First-principles data

scheelite-type CaMoO$_4$, under biaxial strain of -0.8% in the (100) plane; HSEsol; calculated energy band gap: 4.96 eV; vs experiment: unstrained CaMoO4 (I41/a): band gap = 3.87 eV (powder, optical band gap)
ScInSe$_2$ (R-3m, rhombohedral); GGA-PBEsol (remark: without LO-TO splitting); highest Γ-point phonon frequency: 272 cm⁻¹
CuAgC$_4$N$_6$ (Amm2, orthorhombic), under biaxial strain of +2% in the (001) plane; r²SCAN; mean atomic volume: 14.1 Å³ per atom
RaCrS$_2$ (P4/nmm, tetragonal), ferromagnetic configuration; HSE06 (remark: doubtful); calculated energy band gap: 1.04 eV
CsAlSe$_2$ (C2/c, monoclinic); AM05; E$_{form}$: -1.16 eV per atom
CsRbCd$_2$SbAs (Amm2, orthorhombic); HSE06; energy relative to the Imm2 ordering: -3.017 meV atom⁻¹
Al$_4$CO$_4$ (Cmc2$_1$, orthorhombic), under biaxial strain of -1% in the (001) plane; GGA-PBEsol; ΔE vs. the undeformed cell: 1.944 meV atom⁻¹; mean in-plane stress σ$_∥$ (positive = tensile): -2.439 GPa
Cu$_2$ZnO$_4$ (I4$_1$/a, tetragonal); GGA-PBEsol; mean atomic volume: 9.6 Å³ per atom
CrW3C2N2 (P3m1); LDA (remark: doubtful: it includes the strain energy of another functional's geometry); E$_{form}$: -0.42 eV per atom
Ag$_6$Au$_2$In (Immm, orthorhombic); r²SCAN; mean atomic volume: 17.8 Å³ per atom
SnCd$_2$STe$_2$ (P-3m1, trigonal); mBEEF; density of states within about 0.2 eV of the Fermi energy: 0.146 states/eV per atom
PbGe$_2$Se$_2$Te (P3m1, trigonal); HSE06; calculated energy band gap: 0.80 eV
PbTiAs$_2$O$_8$ (C2/m, monoclinic), +4.5% equibiaxial strain in (010), other strain components zero; HSE06 (remark: doubtful); electron effective mass: 1.29 m0
Sc$_2$CoNiO$_6$ (P2$_1$/c, monoclinic); MACE-MPA-0 (machine-learned potential); Hill-averaged shear modulus G$_H$: 65.41 GPa; E$_{Hill}$: 173.2 GPa; Poisson's ratio ν$_H$ in the Hill approximation: 0.324; v$_L$ (polycrystal): 7.064 km/s; v$_t$ (polycrystal): 3.603 km/s; Θ$_D$ (elastic): 557.8 K
BaSrCaRuO$_6$ (F-43m, cubic); r²SCAN+rVV10 (remark: not the ground state); E$_{form}$: -2.46 eV per atom
distorted-rutile NbO$_2$ (I4$_1$/a, tetragonal), at 1.5 gigapascals; HSE06; frequency of the lowest Γ-point optical mode (negative values denote imaginary frequencies): 74.54 cm⁻¹